At the SevenNet-0 (machine-learned potential) level, trigonal Zn₂SSe in P3m1 shows a Hill-averaged shear modulus GH of 25.50 GPa, an E_Hill of 67.38 GPa, a C11 of 98.41 GPa, a C12 of 49.25 GPa, a C13 of 39.75 GPa and a C33 of 111.2 GPa. According to DFT (PBEsol), monoclinic ZrTiSiGe in Pm (under 8 GPa pressure) has a unit-cell parameter a of 2.880 Å, a unit cell dimension b of 3.735 Å, a cell length c of 5.837 Å, a volumetric mass density of 6.423 g/cm³, a mean distance to the closest neighbouring atom of 2.607 Å and a shortest Ge–X distance (X in the first shell) of 2.614 Å. According to PET-OMat-S (machine-learned potential), orthorhombic PtCuAl in Imm2 has a lowest Γ-point phonon frequency excluding acoustic modes (imaginary reported as negative) of 119.6 cm-1. At the PBE+U level, monoclinic CoCr₂VO₆ in C2 shows a magnetization M of 0.00 μB/atom. According to DFT (PBE), tetragonal Fe₂IrNi₅ in I4/mmm (under 8 GPa pressure) has a unit-cell parameter a of 5.020 Å, a cell length c of 7.188 Å, a volumetric mass density of 10.95 g/cm³, a mean distance to the closest neighbouring atom of 2.510 Å, a shortest Ir–X distance (X in the first shell) of 2.510 Å and a maximum distance from Ir to its first-shell neighbors of 2.526 Å. According to PET-OMAD-S (machine-learned potential), cubic Ge₃N₄ in I4̄3d (remark: without LO-TO splitting) has a highest-frequency Γ mode without LO–TO splitting of 832 cm-1. As measured, Ge3N4 (Fd-3m) has a highest zone-centre phonon of 854 cm⁻¹ (polycrystal, Raman). At the DFT (PBEsol) level, rhombohedral GaAlO₃ in R3c (under 10 GPa pressure) shows a harmonic mean of the directional hole effective masses of 1.476 m_e. According to PBE0, NaAgHgTe2 in P-4m2 has a theoretical Eg^dir of 1.094 eV. At the DFT (PBEsol) level, PbRu3O8 in Cmmm (-0.5% biaxial strain in the (001) plane) shows an atomic volume of 11.5 Å³/atom. According to HSE06@PBE, cubic Sn₃N₄ in I4̄3d has a theoretical Eg^dir of 1.037 eV. Measurements on Sn3N4 (Fd-3m) find a band gap of 1.6 eV (powder, soft X-ray absorption and emission spectroscopy). At the SevenNet-0 (machine-learned potential) level, cubic La₂FeHfS₆ in Fm3̄m shows an atomic volume of 20.5 Å³/atom. At the PBEsol+D3(BJ) level, orthorhombic Au₂BrI in Amm2 (using the Au₂ClI cell parameters) shows a density of states at the Fermi energy of 0.071 states/eV per atom. According to HSE06@PBE, trigonal MgZnO₂ in P3m1 (biaxial ε∥ = -1%, (0001) plane) has a theoretical Eg^dir of 3.299 eV. When MgZnO2 (alloy, P63mc) is measured, the band gap is 4.5 eV (film). At the PBE+D3(BJ) level, trigonal MoWS₂Se₂ in P3m1 shows a theoretical bandgap energy of 0.38 eV. In experiments on MoWS2Se2 (alloy, P63/mmc), the optical gap is 1.74 eV (nanostructure, UV-Vis absorbance). At the DFT (PBE) level, TiCoSi in P-62m (+1% biaxial strain in the (0001) plane, other dimensions held) shows a lowest Γ-point phonon frequency excluding acoustic modes (imaginary reported as negative) of 90.66 cm-1. According to PBE+D3(BJ), ZrSiTe in P4/nmm (+1% biaxial strain in the (100) plane, other dimensions held) has a theoretical bandgap energy of 0.00 eV. According to DFT (PBE), tetragonal FePt₂Ni in P4/mmm (+2% strain along the [001] axis, no transverse cell relaxation) has a density of states within about 0.2 eV of the Fermi energy of 0.766 states/eV per atom, a Fermi velocity averaged over the Fermi surface of 3.721 10⁵ m/s, a spin polarisation in the vicinity of the Fermi level of -53.61 % and a largest local magnetic moment (spin contribution) of 3.147 Bohr magnetons. According to DFT (PBEsol), Mg2STe in P3m1 has a B0 of 44 GPa. At the DFT (r2SCAN) level, trigonal ScInAlN₃ in P3m1 (-0.75% strain applied along the [112̄0] axis) shows a unit-cell parameter a of 3.125 Å, a cell length c of 30.56 Å, a volumetric mass density of 5.909 g/cm³, a mean distance to the closest neighbouring atom of 2.171 Å, a shortest Sc–X distance (X in the first shell) of 2.201 Å and a maximum distance from Sc to its first-shell neighbors of 2.238 Å. According to PET-OMat-S (machine-learned potential), FeCoB2 in Pmn21 (+3% biaxial strain in the (001) plane, other dimensions held) has a strain energy per atom of 25.01 meV per atom and an average in-plane stress (tensile positive) of 15.74 GPa. According to HSE03, an isolated sheet of Bi₅SbS₉ (+2% equibiaxial in-plane strain) has a theoretical Eg^dir of 1.343 eV. At the GW (G₀W₀@PBEsol) level, 4H diamond (C) in P63/mmc (-0.8% uniaxial strain along [0001]) shows a theoretical Eg^dir of 6.947 eV. When unstrained C (diamond, Fd-3m) is measured, the smallest direct gap is 7.3 eV. At the PBE0@PBE level, t-HfO₂ shows a theoretical bandgap energy of 7.20 eV. Experimentally, HfO2 (monoclinic, P21/c) has a band gap of 5.7 eV. At the PBE+rVV10L level, orthorhombic Co₃Pd₃In₂Sb₂ in Pmm2 shows a density of states within about 0.2 eV of the Fermi energy of 0.743 states/eV per atom, a spin polarisation in the vicinity of the Fermi level of -30.24 % and a largest local magnetic moment (spin contribution) of 1.164 Bohr magnetons.